cubic Rh3Hf (Pm-3m), -1.2% biaxial strain parallel to (001)
functional: PBEsol
remark: without LO-TO splitting
highest-frequency Γ mode without LO–TO splitting: 217 1/cm

CsCl-type NiAl
functional: PBE
remark: without LO-TO splitting
highest-frequency Γ mode without LO–TO splitting: 290 1/cm

Si2GeSn (P-4m2), +0.5% biaxial strain in the (110) plane
functional: r2SCAN
remark: without LO-TO splitting
highest-frequency Γ mode without LO–TO splitting: 379 1/cm

orthorhombic NbY3O7 (Cmmm)
functional: SevenNet-0 (machine-learned potential)
remark: without LO-TO splitting
highest-frequency Γ mode without LO–TO splitting: 701 1/cm

orthorhombic MnMoO4 (Cmmm)
functional: PET-OMat-S (machine-learned potential)
remark: doubtful: it relaxed to a cell whose proportions differ from the given one's by over 8%; without LO-TO splitting
highest-frequency Γ mode without LO–TO splitting: 729 1/cm
observed: MnMoO4 (C2/m): highest zone-centre phonon 944 cm⁻¹ (powder, Raman spectroscopy)

monoclinic indium(II) selenide
functional: vdW-DF-cx
remark: without LO-TO splitting
highest-frequency Γ mode without LO–TO splitting: 210 1/cm
observed: InSe (gamma (layered), R3m): highest zone-centre phonon 227 cm⁻¹ (Raman)

trigonal ordered Sn0.25Ge0.75 (P-3m1), -0.8% biaxial strain parallel to (0001)
functional: PBEsol
remark: without LO-TO splitting
highest-frequency Γ mode without LO–TO splitting: 273 1/cm

3C-SiC (F-43m), -0.5% uniaxial strain along [001]
functional: PET-OMAD-S (machine-learned potential)
remark: without LO-TO splitting
highest-frequency Γ mode without LO–TO splitting: 785 1/cm
observed: unstrained SiC (3C (zinc blende), F-43m): highest zone-centre phonon 797.5 cm⁻¹ (292 K, FTIR reflectance)